First-principles data

Compound  Symmetry  Case  Theory  Calculated band gap [eV]  experiment
orthorhombic palladium diselenide  -  -  PBE0  2.2  band gap 0.4 eV (powder, resistivity)
cesium vanadium trioxide  Pbcm  r²SCAN-relaxed geometry  DD-r2SCANH with spin-orbit coupling  6.4  optical gap 3.37 eV (powder, indirect transition, Tauc plot)